Calculated properties

Crystal; Symmetry; Case; Method; Result; measured
IrCu2Ga; P4/mmm; -; r2SCAN; formation energy from the elements -0.21 eV/atom; -
Mg2V2O7; P-1; biaxial ε_∥ = -1%, (010) plane; PBEsol; cell volume per atom 11.9 Å³/atom; unstrained Mg2V2O7 (P-1): volume = 12.13 Å³/atom (diffraction)